CaO$_3$ [Aea2], (001) in-plane biaxial strain of +0.5% by HSE06+BSE -> binding energy of the lowest direct exciton 2.373 eV
In$_5$P$_4$Sb [Cm], uniaxially strained by +2% along [100] by r2SCAN -> lattice constant a 14.42 Å, lattice constant b 4.258 Å, lattice constant c 10.47 Å, density 4.911 g/cm³, mean distance to the nearest neighbour 2.593 Å, shortest distance from P to its first shell of neighbours 2.565 Å
SrCd$_2$As$_2$ [P$\bar{3}$m1] by HSE12 -> calculated smallest direct gap 1.140 eV
D019 AlZr$_3$ by r2SCAN -> volume 21.1 Å³ per atom [experiment: AlZr3 (Pm-3m): volume 21.18 Å³/atom (diffraction)]
InTlRbCsO$_4$ [P2/m] by PBEsol -> static dielectric constant 14.4
Sn$_3$Pt$_3$La$_2$Ba [R32] by r2SCAN -> density of states within about 0.4 eV of the Fermi level 0.593 states/eV per atom, highest zone-centre vibration of the computed cell 184.1 cm⁻¹
Rh$_3$Ir [Cmmm] by LDA -> volume 13.4 Å³ per atom
CsK$_2$I$_2$Br [Immm] by PBEsol -> bulk modulus 12 GPa